Calculations on NiCrF₆ (space group R3̄, No. 148) (-2% (0001) biaxial strain) with LDA+U yield a highest spin moment of any atom of 1.920 μ_B. With HSE06, we obtain for Hg₂Mn₂MgTe₅ (space group Imm2, No. 44) a highest spin moment of any atom of 4.513 μ_B. Calculations on MoBr4 (space group C2/m) (+1.6% uniaxial strain along [001]) with LDA yield a highest spin moment of any atom of 0.162 μ_B. Measurements on CrCuO2 (R-3m) find an ordered moment of 2.8 μB (for Cr, give or take 0.2, the largest moment of an elliptical helix, at 5 K, by neutron diffraction, on a single crystal). Calculations on 2H-CrCuO₂ (-1.5% (0001) biaxial strain) with TM yield a highest spin moment of any atom of 2.801 μ_B.